Calculated properties

At the PBEsol level, ordered CdS₀.₇₅Se₀.₂₅ in P3m1 (remark: doubtful) shows a one-third of the trace of the high-frequency dielectric tensor of 6.918 and a long-wavelength refractive index n_∞ averaged over polarisation directions of 2.630. Measurements on CdS0.75Se0.25 (alloy, P63mc) find a refractive index of 2.32 (film, transmission).
According to LDA (VWN), RuSmSi in P4/nmm (under biaxial strain of +0.8% in the (001) plane) has a total magnetic moment per atom of 2.00 μB/atom. As measured, unstrained RuSmSi (P4/nmm) has a saturation moment per atom of 0.05 μB (magnetization).
At the LDA level, PbCuBaO₄ in I4mm (under biaxial strain of +2.25% in the (100) plane) shows a density of states N(E) averaged over approximately E_F ± 0.2 eV of 0.436 states/eV per atom.
At the r²SCAN level, Tl2PbSnF6 in P4/mmm shows a hole eff. mass (directional harmonic avg.) of 0.281 mₑ.
According to r²SCAN, ZrAl3-type InPd₃ in I4/mmm (remark: doubtful) has a density of states N(E) averaged over approximately E_F ± 0.2 eV of 0.271 states/eV per atom.
According to HSE06@PBE, HgZnS2 in P3m1 has a calculated E_g of 0.96 eV.
At the r²SCAN level, 15R-SiC in R3m (under biaxial strain of -0.5% in the (0001) plane) (remark: without LO-TO splitting) shows a highest Γ-point phonon frequency of 950 1/cm. As measured, unstrained SiC (15R, R3m) has a highest zone-centre phonon of 965 cm⁻¹ (Raman).
According to LDA, ordered Mg₀.₂₅Zn₀.₇₅O in P3m1 has a cell parameter a of 3.213 angstrom, a c of 10.25 angstrom, a calculated density of 5.155 g/cc, an average nearest-neighbor distance of 1.950 angstrom, a shortest O nearest-neighbour distance of 1.941 angstrom and a longest O bond length in the first coordination shell of 1.963 angstrom.